DFT results

compound	space group	experiment	theory	remark	net spin moment [Bohr magnetons per atom]
IrSi3	P63mc	-	OFR2	-	0.00
B4 Ce1	#127	-	PBEsol	-	0.00
Ga4 Mn1	#229	-	B3LYP	-	0.02
Eu1 Ir2 Si2	#139	-	BLYP	in its own antiferromagnetic order	0.00
Cl3 Zr1	#193	-	revTPSS	it relaxed far from the starting structure	0.00
Cr2 N1	#162	-	vdW-DF2	in its own antiferromagnetic order	0.00
uvarovite (Ca3Cr2Si3O12)	-	-	optB88-vdW	in its own antiferromagnetic order	0.00
Ce1 In3	#221	-	PBEsol	in its own antiferromagnetic order	0.00
Sc2Co	I4/mcm	-	vdW-DF3-opt2	-	0.00
Co1 Ge3 La1	#107	-	PBE+D3	-	0.00
rutile-type FeF2	-	FeF2 (amorphous): saturation moment per atom = 1.3 μB (film, approximate; saturated at high field, below 21 K, magnetization)	BEEF-vdW	in its own antiferromagnetic order	0.00
thiospinel ZnCr2S4	-	saturation moment per atom = 0.8571 μB (single crystal, in a saturating field, 1.5 K, pulsed-field magnetisation)	RPBE	in its own antiferromagnetic order	0.00
Gd1 Mn1 O3	#62	-	r²SCAN+U	-	0.60
bcc Ta	-	-	revPBE+D3	-	0.00
inverse spinel CuFe2O4	#74	CuFe2O4 (spinel, Fd-3m): saturation moment per atom = 0.186 μB (from saturation magnetisation)	r²SCAN0	-	0.14
HgCr2S4	Fd-3m	saturation moment per atom = 0.78 μB (spinel, in a saturating field, metamagnetic, spiral order in zero field)	PBEsol	-	0.86
Co2 Si1	#62	-	optB88-vdW	-	0.18
Ba2NiWO6	Fm-3m	-	RPBE	in its own antiferromagnetic order	0.00
rhombohedral TiF3	-	-	optB86b-vdW	-	0.25
Mn3Al2Si3O12 garnet	-	-	HSE06+D3	D3 may have made this false; in its own antiferromagnetic order	0.00
Heusler Co2MnSn	-	saturation moment per atom = 1.27 μB (saturation magnetisation)	RPBE	-	1.27
Mn2O3	Pbca	-	PBEsol	in its own antiferromagnetic order	0.00
Heusler Mn2VAl	Fm-3m	saturation moment per atom = 0.475 μB (4.2 K, magnetisation)	HSEsol	-	1.19
dioptase (CuSiO3·H2O)	-	-	r²SCAN	in its own antiferromagnetic order	0.00
Cu1 Fe1 Se2	#111	-	HSE06	in its own antiferromagnetic order	0.00
Eu	#229	-	HSE06	in its own antiferromagnetic order	0.00
LaFe4Sb12	Im-3	-	r²SCAN0	in its own antiferromagnetic order	0.00
ScRh3	Pm-3m	-	BLYP	-	0.00
LuFe2O4	R-3m	net moment = 0.414 μB/atom (a saturated moment, from the magnetisation)	r²SCAN+U	in its own antiferromagnetic order	0.00
hcp Tb	-	saturation moment per atom = 9.34 μB (hcp, 0 K)	PBEsol	4f moments left out	0.00
orthorhombic LuFeO3	#62	saturation moment per atom = 0.0108 μB (orthoferrite, in a saturating field, weak ferromagnetic moment of canted antiferromagnet)	rVV10	in its own antiferromagnetic order	0.00
L21 Ni2HfAl	-	-	OFR2	-	0.00